First-principles data

| Crystal | Symmetry | Case | Method | Remark | Volume per atom [Å³/atom] | measured |
|---|---|---|---|---|---|---|
| rhombohedral hafnium indium nitride Hf$_{2}$InN | R$\bar{3}$m | - | PBEsol | - | 16 | - |
| tetragonal rubidium magnesium silver telluride RbMgAgTe$_{2}$ | I$\bar{4}$m2 | under uniaxial strain of +0.5% in the [001] direction | PBEsol | - | 31 | - |
| HgGa4P4S | R3m | - | HSE06 | - | 21 | - |
| trigonal PdRh$_{2}$Al$_{3}$ intermetallic | P$\bar{3}$m1 | - | r²SCAN | - | 14 | - |
| MgAl2Se4 | I-42m | - | PET-OMAD-S (machine-learned potential) | - | 25 | - |
| trigonal K$_{3}$Cl$_{2}$Br | P$\bar{3}$m1 | - | r²SCAN | - | 33 | - |
| InAlSb2 | P3m1 | -1.5% biaxial strain in the (0001) plane | r²SCAN | - | 32 | - |
| A15 V3Pt | Pm-3n | +1.5% uniaxial strain along [110] | PBEsol | - | 14 | unstrained V3Pt (Pm-3n): volume = 13.95 Å³/atom (diffraction) |
| tetragonal CoNb intermetallic | P4/mmm | - | PBEsol | - | 14 | - |
| tetragonal iridium nickel silicide Ir$_{3}$NiSi$_{2}$ | P$\bar{4}$m2 | - | vdW-DF3-opt1 | - | 14 | - |
| tetragonal CoCuSn$_{4}$ intermetallic | P4/mmm | - | LDA | - | 20 | - |
| LaInO3 | P63/mmc | -3% uniaxial strain along [11-20] | vdW-DF3-opt1 | - | 15 | unstrained LaInO3 (Pnma): volume = 13.97 Å³/atom (295 K, diffraction) |
| trigonal Pt$_{5}$S$_{3}$Se$_{5}$Te$_{2}$ | P3m1 | at a pressure of 2 GPa | BEEF-vdW | - | 21 | - |
| hexagonal WSi$_{2}$ | P6$_{2}$22 | +1% (10$\bar{1}$0) biaxial strain | PBEsol | - | 14 | unstrained WSi2 (I4/mmm): volume = 13.48 Å³/atom (diffraction) |
| B2 WMo | - | - | GAM | - | 16 | - |
| Y3InZn2 | P4/mmm | - | vdW-DF2 | - | 26 | - |
| monoclinic strontium lanthanum oxide Sr$_{3}$LaO$_{4}$ | C2/m | - | SOGGA | - | 17 | - |
| orthorhombic HfSn$_{2}$GeO$_{8}$ | Cmmm | - | PET-OMAD-S (machine-learned potential) | - | 12 | - |
| Cd2OS | P3m1 | at 1 GPa | r2SCAN+D3(BJ)+SOC | - | 20 | - |
| trigonal cadmium mercury manganese telluride Cd$_{3}$HgMn$_{2}$Te$_{6}$ | P3m1 | - | PBEsol | not the ground state | 33 | - |
| tetragonal SrC$_{2}$ | - | - | LAK | - | 19 | volume = 19.09 Å³/atom (diffraction) |
| trigonal KScSSe | P3m1 | - | mBEEF | - | 27 | - |
| monoclinic barium strontium tin selenide BaSrSn$_{2}$Se$_{4}$ | P2/m | - | WC | - | 30 | - |
| tetragonal sodium lithium nitride NaLi$_{2}$N | I$\bar{4}$m2 | - | WC | - | 14 | NaLi2N (Cmmm): volume = 13.53 Å³/atom (diffraction) |
| MgCd5 | P-62m | - | r2SCAN+D3(BJ) | - | 21 | - |
| hexagonal Rh | P6$_{3}$/mmc | +1% (0001) biaxial strain | GFN1-xTB (tight binding) | - | 14 | unstrained Rh (Fm-3m): volume = 13.75 Å³/atom (diffraction) |
| tetragonal Tl$_{2}$HSBr | P4mm | - | r2SCAN+SOC | - | 26 | - |
| tetragonal strontium palladium arsenide SrPdAs | I4$_{1}$md | - | mBEEF | - | 23 | - |
| hexagonal AuZn$_{5}$ intermetallic | P$\bar{6}$2m | - | PET-OMat-S (machine-learned potential) | - | 15 | - |
| BaSrZn2SiGa | P3m1 | - | PET-MAD-S 1.6 (machine-learned potential) | - | 26 | - |
| tetragonal lutetium nitride Lu$_{4}$N$_{3}$ | I4/mmm | - | r²SCAN | - | 15 | - |
| orthorhombic Ti$_{2}$V$_{2}$C$_{3}$N | Cmmm | - | BEEF-vdW | - | 10 | - |